According to DFT (r2SCAN), the (100) surface of V10Mn (space group C2/m) (6.9 Å film) has a calculated band gap Eg of 0.00 eV. At the MS-B86bl level, a (100)-oriented LaAuAgGe2 surface (space group I-4m2) (4.4 Å thick film) shows a calculated band gap Eg of 0.00 eV. At the HISS level, the (001) surface of Sr2SiO4 (space group Fddd) (9.7 Å film) shows a calculated band gap Eg of 5.66 eV. In experiments on InSe (R3m), the band gap is 1.62 eV (nanostructure, 4 layers, 300 K, Photoluminescence). At the PBEsol+D3(BJ) level, an atomically thin sheet of 3R-indium monoselenide (2-layer slab) shows a calculated band gap Eg of 1.02 eV. At the hybrid DFT (HSE06) level, a (010)-oriented TiCoNi4Al4 surface (space group Cm) (4.1 Å thick film) shows a calculated band gap Eg of 0.00 eV. According to hybrid DFT (HSE06), a (11-20)-oriented Au2CuSn3 surface (space group P6322) (7.4 Å thick film) has a calculated band gap Eg of 0.00 eV. At the HISS level, a film with its surfaces parallel to the (010) planes of Hf5TaC6 (≈15-Å-thick layer, film plane {110} in the underlying cubic frame, outermost C exchanged for Si) shows a calculated band gap Eg of 0.00 eV. Measurements on bulk AgCd2GaSe4 (phase not stated) find a band gap of 1.7 eV (293 K, approximate value). According to hybrid DFT (HSE06), a (010)-oriented AgCd2GaSe4 surface (space group Cm) (4.2 Å thick film) has a calculated band gap Eg of 2.70 eV. At the hybrid DFT (HSE06) level, the (101) surface of RhCo4Al5 (space group P4/mmm) (11.2 Å film) shows a calculated band gap Eg of 0.00 eV. According to HSE06@PBE, a (010)-oriented InGa3P2As2 surface (space group Cm) (4.0 Å thick film) has a calculated band gap Eg of 2.39 eV. At the HISS+SOC level, a film with its surfaces parallel to the (100) planes of Pd2ZnIn2 (≈10-Å-thick layer with the outermost In substituted by Sn, indices in the ordered crystal's lattice basis) shows a calculated band gap Eg of 0.00 eV. According to PBEsol+DMFT, an atomically thin sheet of Ti3VTe8 (space group R-3m) (2-layer slab) has a calculated band gap Eg of 0.00 eV. At the HSE12s level, Ti2VO6 (space group Pnnm) shows a calculated band gap Eg of 3.36 eV. At the MS-PBEl level, Ta2Au (space group Fmmm) shows a calculated band gap Eg of 0.00 eV. According to hybrid DFT (HSE06), a (100) film of Na4InBr5 (about 14 Å thick ({310} on the underlying cubic axes)) has a calculated band gap Eg of 2.77 eV. At the r2SCAN+rVV10+SOC level, Heusler TiPd2In shows a calculated band gap Eg of 0.00 eV. According to hybrid DFT (HSE06), SnPb6GeSe8 (space group Cm) has a calculated band gap Eg of 0.49 eV. At the DFT (r2SCAN) level, a (100)-oriented Ag4Al5 surface (space group I4/mmm) (12.8 Å thick film) shows a calculated band gap Eg of 0.00 eV. According to HSEsol, a (010)-oriented SrCF surface (space group C2/m) (8.1 Å thick film) has a calculated band gap Eg of 4.57 eV. According to HSE03, KMnCl3 (space group P4/mbm) (remark: not the ground state) has a calculated band gap Eg of 3.67 eV. According to HSEsol, the (100) surface of In2AlNAs2 (space group I-4m2) (4.0 Å film) has a calculated band gap Eg of 1.19 eV. Experiment gives Mo2C (phase not stated) a band gap of 0 eV (a metal, no gap). At the WC level, dimolybdenum carbide (space group R-3m) shows a calculated band gap Eg of 0.00 eV. According to hybrid DFT (HSE06), a (100)-oriented Sc4SbTe3 surface (space group I4/mmm) (5.8 Å thick film) has a calculated band gap Eg of 0.00 eV. At the MVS level, a (110)-oriented GaAlSb2 surface (space group Pca21) (10.6 Å thick film) shows a calculated band gap Eg of 0.60 eV.